Calculated properties

Cs2HgSe2 in #55, on the r2SCAN+rVV10 structure / CAM-B3LYP / calculated electronic band gap 5.51 eV [measured: optical gap 2.9 eV (powder, diffuse reflectance onset)]
β-CdTeO3 in Pnma / BEEF-vdW / calculated electronic band gap 2.63 eV [measured: CdTeO3 (phase not stated): band gap 3.9 eV (direct)]
mixed-valence perovskite AuBr3Cs, on the r2SCAN+rVV10 structure / PBEsol-1/2 / calculated electronic band gap 0.74 eV [measured: band gap 1.6 eV (optical measurement)]
B1 AsYb / HSE06+D3 / calculated electronic band gap 0.00 eV [measured: band gap 0 eV (a metal, no gap)]
Bi2CaMg2 in #164 / HSE06 / calculated electronic band gap 1.06 eV
KAg2PS4 in I-42m, on the r2SCAN structure / r²SCANh / calculated electronic band gap 2.25 eV [measured: band gap 2.92 eV (powder, optical absorption edge)]
NaSc(SeO3)2 in Pnma, on the r2SCAN structure / evGW0 / calculated electronic band gap 6.97 eV [measured: optical gap 5.5 eV (298 K, UV-vis diffuse reflectance)]
α-Co2O4Si / PBE+U / calculated electronic band gap 2.63 eV
lacunar spinel GaSe8V4 in #216 / B3LYP / calculated electronic band gap 1.17 eV [measured: band gap 0.17 eV (cubic lacunar spinel, single crystal, 300 K, infrared reflectivity)]
spinel S4Sc2Zn, on the r2SCAN structure / evGW0 / calculated electronic band gap 2.31 eV [measured: band gap 2.07 eV (powder, diffuse reflectance)]
scheelite O4SrW in #88, on the r2SCAN structure / r²SCAN0 / calculated electronic band gap 7.16 eV
Tl4PbTe3 in I4/mcm / GGA-PBEsol / calculated electronic band gap 0.00 eV [measured: band gap 0.19 eV (tetragonal, single crystal, ellipsometry / UV-vis diffuse reflectance)]
zincblende BeS in #216, on the r2SCAN structure / HSE06 with spin-orbit coupling / calculated electronic band gap 4.05 eV [measured: band gap 5.5 eV]
In4(P2S6)3 in P21/c, on the r2SCAN+rVV10 structure / mBJ / calculated electronic band gap 2.40 eV
double perovskite AgBr6Cs2Tl / revTPSS / calculated electronic band gap 0.00 eV [measured: band gap 0.95 eV (double perovskite, direct, parity-forbidden transition)]
NaYTe4O10 in P42/nbc / HSE06 / calculated electronic band gap 4.53 eV